Simulation summary

Pd-Fe-Pt compound PdFe8Pt3 (#10) / HSE06 / volume 13.9 Å³ per atom
Sc-Ag-Cu compound Sc3Ag2Cu (#164) / r²SCAN / density 6.037 g/cm³ / mean distance to the nearest neighbour 2.866 Å / lattice constant a 4.753 Å / lattice constant c 11.64 Å / mean distance from the Ag site to its first shell of neighbours 3.044 Å
Al2BP2As (I-4m2) / r²SCAN / formation energy -0.35 eV per atom
FeCoMn (Pnma), +1% uniaxial strain along [010] / PBEsol / density of states within about 0.4 eV of the Fermi level 1.248 states/eV per atom / energy relative to the unstrained cell 1.763 meV/atom / uniaxial stress, positive in tension 5.399 GPa
wurtzite-stannite Cu2HgGeS4 (Pmn21), at 8 GPa / SevenNet-l3i5 (machine-learned potential) / volume 18.6 Å³ per atom [expt.: Cu2HgGeS4 (I-42m) at ambient pressure: volume 19.84 Å³/atom (diffraction)]
lithium scandium lead oxide (LiScPb2O6) (#146) / HSE06 / calculated smallest direct gap 2.348 eV
Pd-Ni-Au compound Pd3NiAu2 (#123) / LDA / net magnetic moment 0.21 μB per atom
WMo3S6Se2 (#44), under 1 GPa pressure / r2SCAN+D3(BJ) / hole mass (harmonic mean over directions) 0.719 m_e
rocksalt MgS / GW (G0W0 from PBE) / calculated smallest direct gap 5.212 eV
D022 VPt3 (#139) / r²SCAN / longitudinal speed of sound in a polycrystal 4.823 km/s / transverse speed of sound in a polycrystal 2.606 km/s / elastic Debye temperature 353.3 K
lanthanum zinc cadmium arsenide (La4ZnCdAs8) (#121), +1.5% axial strain along [100] at fixed cross-section / PET-OMat-S (machine-learned potential) / energy relative to the unstrained cell 2.192 meV/atom / uniaxial stress, positive in tension 1.832 GPa
MgCd3SSe3 (#156), (0001) biaxial strain, ε∥ = -4.5%, ε⊥ = 0 / PBEsol / mean electron effective mass 0.12 electron masses
La-Cd-Ga-Al compound LaCdGa2Al4 (#123) / HSE06 / calculated band gap 0.00 eV
La-Pt-Au-In compound LaPtAuIn2 (#129) / PET-OMat-S (machine-learned potential) / volume 23.9 Å³ per atom
IrCo2Ni8 (C2/m) / BEEF-vdW / density of states within about 0.4 eV of the Fermi level 1.298 states/eV per atom / spin polarisation near the Fermi level -50.88 % / largest spin moment on one atom 1.757 μB
Al-Cr-Rh-Ga compound AlCrRh4Ga2 (#123), under 12 GPa pressure / PBEsol+DMFT / largest lasting moment of a d shell in the paramagnet 3.341 μB / largest instantaneous moment of a d shell 3.590 μB
Ti2P2O9 (#14), uniaxial strain ε = -0.8% along [010] / HSE06 / longest distance from Ti to its first shell of neighbours 1.971 Å
GeIF3 (#36), under 3 GPa pressure / r2SCAN0 / calculated smallest direct gap 5.016 eV
lithium sulfide (LiS) (#194), +4.5% (0001) biaxial strain / HSE06 / lattice constant a 4.141 Å / lattice constant c 9.528 Å / density 1.831 g/cm³ / mean distance to the nearest neighbour 2.398 Å / shortest distance from Li to its first shell of neighbours 2.616 Å / longest distance from Li to its first shell of neighbours 2.731 Å
mercury zinc sulfide (HgZn3S4) (#156), +1% (0001) biaxial strain / r²SCAN (remark: doubtful) / mean electronic relative permittivity 6.125 / long-wavelength refractive index (mean over directions) 2.475
ZrRuFeSn (F-43m), on the lattice of ZrRuFeGe / SevenNet-0 (machine-learned potential) / bulk modulus 270 GPa
BaSiBi2 (#63) / HSE06 (remark: doubtful: it includes the strain energy of another functional's geometry) / formation energy -0.21 eV per atom
RaCaScPO6 (F-43m) / PBEsol / lowest optical phonon at the zone centre (negative if imaginary) 76.24 cm⁻¹ / mean electronic relative permittivity 4.671 / long-wavelength refractive index (mean over directions) 2.161 / birefringence (extraordinary less ordinary index) 0.000
Pb2CdSnS4 (I4/mmm) / WC / calculated band gap 0.00 eV